First-principles data

## BaGeF6 in R-3m, No. 166, under biaxial strain of +1.6% in the (0001) plane
HSE06 results
calculated band gap Eg: 7.90 eV

## LaMn2Ge2 in I4/mmm, No. 139, -4.5% biaxial strain parallel to (001), zero out-of-plane strain
MACE-MPA-0 (machine-learned potential) results
E(ε) − E(0): 42.45 meV per atom
average in-plane stress (tensile positive): -9.280 GPa

## Sr2ZrTiO6 in I4/m, at 4 GPa
r2SCANh results
calculated band gap Eg: 3.97 eV

## HfPtSe3Te in P3m1, No. 156
PBE+D3(BJ) results
formation energy from the elements: -0.82 eV atom⁻¹

## B1-MoN in Fm-3m, No. 225
PET-OMat-S (machine-learned potential) results
remark: doubtful: the cell is unstable against strain in DFT
bulk modulus: 301 GPa
measured: MoN (P63mc): bulk modulus 345 GPa (powder, synchrotron X-ray diffraction in a diamond anvil cell)

## Ge2As2Te5 in P-3m1, No. 164, P-3m1 atomic arrangement with 0% mixed pairs
rVV10 results
average DOS within approximately ±0.4 eV of the Fermi level: 0.413 states/eV per atom
energy relative to the P-3m1 ordering with 29% unlike pairs: 27.36 meV per atom

## Mg7ZnO8 in P2/m, +1.2% shear strain between [100] and [010]
r2SCAN results
⟨dNN⟩: 2.091 Å
minimum first-shell coordination distance d_min of Zn: 2.123 Å
maximum distance from Zn to its first-shell neighbors: 2.141 Å

## PVTe4 in Cmmm, No. 65, pressurized to 0.5 GPa
PBE results
unit-cell parameter a: 8.922 Å
lattice parameter b: 8.924 Å
lattice parameter c: 4.207 Å
density: 5.872 g cm⁻³
⟨dNN⟩: 2.689 Å
average P-site bond length (6 nearest neighbors): 2.774 Å

## Ba2ZrSnO6 in P4/mmm, No. 123, pressure 8 GPa, input symmetry Amm2 (No. 38)
MACE-MPA-0 (machine-learned potential) results
mean atomic volume: 14.3 Å3/atom

## ordered W0.5Mo0.5O3 in P21/m, No. 11, -1% axial strain in the [001] direction
rev-vdW-DF2 results
hole effective mass mh* harmonically averaged over directions: 1.769 m_e
E(ε) − E(0): 0.273 meV per atom
uniaxial stress (tension positive): -0.247 GPa

## NiPdSi2 in P21, No. 4
PBE results
density of states at the Fermi level: 0.261 states/eV per atom

## Pt2Al3 in P-3m1, No. 164
r2SCAN results
mean atomic volume: 15.9 Å3/atom

## WNb3Se7Te in P3m1, No. 156, under biaxial strain of +1.5% in the (0001) plane
r2SCAN+D3(BJ) results
remark: doubtful
average DOS within approximately ±0.4 eV of the Fermi level: 0.551 states/eV per atom

## cubic perovskite SrTiO3, pressurized to 5 GPa
PBEsol results
remark: doubtful
hole effective mass mh* harmonically averaged over directions: 1.093 m_e

## InGaAl2S5O in P1, +3% biaxial strain in the (001) plane, other dimensions held
PBEsol results
E(ε) − E(0): 16.19 meV per atom
average in-plane stress (tensile positive): 4.305 GPa

## rock-salt InSb
PBEsol results
unit-cell parameter a: 6.039 Å
density: 7.136 g cm⁻³
⟨dNN⟩: 3.019 Å
measured: InSb (cubic -43m, F-43m): density 5770 kg/m³

## LiF2H in R-3m, +1% biaxial strain in the (0001) plane
GW (G0W0@PBE) results
calculated min. direct gap: 12.57 eV

## InPbO2 in P4/mmm
AM05 results
average DOS within approximately ±0.2 eV of the Fermi level: 0.303 states/eV per atom
average Fermi velocity: 5.022 10⁵ m/s

## Si
PBEsol results
bulk modulus: 92 GPa
measured: bulk modulus 99 GPa (experimental reference value)

## Fe3Co2Ni3 in P-4m2, No. 115
EAM (force field) results
mean atomic volume: 11.2 Å3/atom

## CoAgAl in I4mm, No. 107, -0.8% axial strain in the [001] direction
PET-OMAD-S (machine-learned potential) results
E(ε) − E(0): 0.233 meV per atom
uniaxial stress (tension positive): -0.714 GPa

## SrHfC3N6 in R3, No. 146
PBEsol results
mean atomic volume: 15.9 Å3/atom

## zinc-blende HgTe, +0.8% axial strain in the [110] direction
PBE results
density: 7.373 g cm⁻³
⟨dNN⟩: 2.883 Å
minimum first-shell coordination distance d_min of Te: 2.883 Å
maximum distance from Te to its first-shell neighbors: 2.887 Å
mean transverse normal strain: -0.266 %
measured: unstrained HgTe (F-43m): density 8.17 g/cm³

## CuZnO2 in F-43m, No. 216
SevenNet-0 (machine-learned potential) results
VRH shear modulus G: 23.36 GPa
Hill-averaged Young's modulus: 66.06 GPa
highest zone-center phonon frequency of the computed cell: 487.6 1/cm
energy relative to the P-4m2 ordering: -8.754 meV per atom